DFT-HSE06 predicts that Sc4C3 (I-43d) (-0.8% biaxial strain in the (110) plane) has a calculated smallest direct gap of 0.981 eV, an energy relative to the unstrained cell of 1.395 meV/atom and a mean in-plane stress, positive in tension of -2.028 GPa.
DFT-PBEsol gives SrMgSCl2 (P2/m) (remark: doubtful: it includes the strain energy of another functional's geometry) an energy of formation of -2.0 eV per atom.
DFT-r2SCAN predicts that Nb3CrAl2Ge2 (P3m1) (remark: not the ground state) has a density of states within about 0.2 eV of the Fermi level of 0.515 states/eV per atom, a spin polarisation near the Fermi level of -0.27 % and a largest spin moment on one atom of 3.529 μB.
PBEsol+DMFT gives NiAg2CuIn2 (P3m1) (-4.5% biaxial strain in the (0001) plane) a largest lasting moment of a d shell in the paramagnet of 0.057 μB, a largest instantaneous moment of a d shell of 0.931 μB and a mass enhancement of the quasiparticles of 1.166.
MACE-MPA-0 (machine-learned potential) gives ordered Mg0.5Cd0.5GeP1.5As0.5 (P1) a volume of 23 Å³ per atom.
r2SCAN+rVV10 predicts that monoclinic GeAs has a lattice constant a of 15.89 Å, a lattice constant b of 3.791 Å, a lattice constant c of 9.590 Å, a density of 5.213 g/cm³, a mean distance to the nearest neighbour of 2.451 Å and a β of the conventional cell of 102.5 °. Experimentally, it has a density of 5.37 g/cm³ (SiAs type, directly measured density).
MACE-MPA-0 (machine-learned potential) gives ScPdNiGa (F-43m) a volume of 15 Å³ per atom.
DFT-HSE06 gives Sr2IrGa2 (C2/m) a calculated band gap of 0.0 eV.
BEEF-vdW predicts that Sn4Zn4Te3Se5 (Cm) has a density of states within about 0.4 eV of the Fermi level of 0.114 states/eV per atom.
PET-MAD-S 1.6 (machine-learned potential) predicts that ordered Zn0.5Hg0.5S0.75Te0.25 (R3m) has an elastic constant C44 of 16.66 GPa, a Poisson's ratio (Hill average) of 0.352, a longitudinal speed of sound in a polycrystal of 3.582 km/s, a transverse speed of sound in a polycrystal of 1.713 km/s and an elastic Debye temperature of 196.1 K.
rVV10 predicts that C7H3ClN2O2 (P-1) (-0.8% uniaxial strain along [010]) has a volume of 12 Å³ per atom. As measured, unstrained C7H3ClN2O2 (P-1) has a volume of 12.91 Å³/atom (294 K, diffraction).
DFT-r2SCAN gives Mn2N (P-31m) an energy of formation of -0.4 eV per atom.